{"formula": "ScTaCoRu", "sg": "P4mm", "xc": "DFT-r2SCAN", "⟨ε2^inter⟩ (800–2500 nm)": 15}
{"formula": "LaCrO₄", "sg": "I4₁/amd", "xc": "r²SCAN+U", "∂Eg/∂p [meV/GPa]": 0.9, "theoretical ∂Eg/∂(ln V) [eV]": -0.09, "theoretical hydrostatic deformation potential of the lowest direct gap (dE/d ln V) [eV]": -0.09, "logarithmic derivative of the magnetic moment with respect to volume": 0.17, "modulus of hydrostatic compression [GPa]": 109}
{"formula": "Ca₄Cu₂Al₃", "sg": "C2/m", "xc": "DFT-r2SCAN", "elastic constant C11 [GPa]": 44.3, "elastic constant C12 [GPa]": 36.8, "elastic constant C13 [GPa]": 16.4, "elastic constant C22 [GPa]": 82.3, "elastic constant C23 [GPa]": 27.7, "elastic constant C33 [GPa]": 56.7}
{"formula": "SrHfCu₁₀", "sg": "Pmmm", "xc": "DFT-r2SCAN", "mean atoms-in-molecules (AIM) basin volume for Sr [Å^3]": 17.4, "mean atoms-in-molecules (AIM) basin volume for Hf [Å^3]": 15.2, "mean atoms-in-molecules (AIM) basin volume for Cu [Å^3]": 14.2}
{"formula": "RbKFeBr₄", "sg": "P-1", "xc": "DFT-HSE06", "theoretical smallest direct gap [eV]": 3.61}
{"formula": "α′-Ga₂S₃", "sg": "Cc", "xc": "DFT-r2SCAN", "∂Eg/∂p [meV/GPa]": 58.2, "theoretical ∂Eg/∂(ln V) [eV]": -2.11, "theoretical hydrostatic deformation potential of the lowest direct gap (dE/d ln V) [eV]": -2.11, "modulus of hydrostatic compression [GPa]": 36.3, "experiment": "bulk modulus = 49 GPa (powder, high-pressure X-ray diffraction data of Lai et al.)"}
{"formula": "K₃BeZr₆Cl₁₅", "sg": "C2/c", "xc": "DFT-HSE06", "theoretical bandgap [eV]": 1.6}
{"formula": "C₅H₂Br₂S₃", "sg": "P2₁/c", "xc": "r²SCAN+rVV10 shifted to the HSE06 gap", "long-wavelength refractive index": 1.97, "clamped-ion dielectric permittivity ε(∞)": 3.87, "n(589 nm)": 2.03, "zero-frequency electronic birefringence Δn(0)": 0.240, "birefringence at a wavelength of 589 nm": 0.283, "Abbe coefficient": 20}
{"formula": "Ba₂CuGa₃Ge₄", "sg": "P-4m2", "xc": "DFT-r2SCAN", "volume per atom [Å^3/atom]": 22}
{"formula": "NaTlCaCl6", "sg": "P-31c", "xc": "r²SCAN+rVV10", "Vzz at the Ca nucleus [×10²¹ V/m²]": 0.66, "EFG asymmetry (Ca)": 0.00, "unsigned quadrupole coupling constant (QCC) of Ca [MHz]": 0.650, "highest NQR transition frequency for Ca [MHz]": 0.139, "Vzz at the Cl nucleus [×10²¹ V/m²]": 12.6, "EFG asymmetry (Cl)": 0.51}
{"formula": "CaMg11Ag", "sg": "C2/m", "xc": "DFT-r2SCAN", "incompressibility [GPa]": 40}
{"formula": "Zr₂Rh", "sg": "Cmcm", "xc": "DFT-r2SCAN", "Vzz at the Rh nucleus [×10²¹ V/m²]": 3.74, "EFG asymmetry (Rh)": 0.99}
{"formula": "ethanol (C₂H₆O)", "sg": "Pc", "xc": "r²SCAN+rVV10", "elastic constant C46 [GPa]": -1.2}
{"formula": "Cu₇Zn₄Ga", "sg": "P-1", "xc": "DFT-r2SCAN", "Cu 3d partial density of states at the Fermi level per eV per Cu atom": 0.082, "Zn 3d partial density of states at the Fermi level per eV per Zn atom": 0.009, "Ga 4s partial density of states at the Fermi level per eV per Ga atom": 0.078, "Ga 4p partial density of states at the Fermi level per eV per Ga atom": 0.39}
{"formula": "Ca₃AlSb₃", "sg": "Cmce", "xc": "r²SCAN+rVV10", "3p orbital population per Al atom (occupied states)": 2.2, "5s orbital population per Sb atom (occupied states)": 1.7, "occupied Sb 5s band center relative to the valence band maximum [eV]": -8.73, "5p orbital population per Sb atom (occupied states)": 4.5, "occupied Sb 5p band center relative to the valence band maximum [eV]": -1.76}
{"formula": "GdB₆", "sg": "Pm-3m", "xc": "DFT-r2SCAN", "shear modulus G [GPa]": 103, "Young modulus [GPa]": 259, "Poisson coefficient": 0.26, "crystallographic density Dx [g/cm^3]": 5.35, "modulus of hydrostatic compression [GPa]": 179, "A^U": 2.9, "experiment": "Young's modulus = 209 GPa (polycrystal, 96.7% dense), density = 5.31 g/cm³ (cubic, 298 K), bulk modulus = 190 GPa (single crystal, 298 K, X-ray compression)"}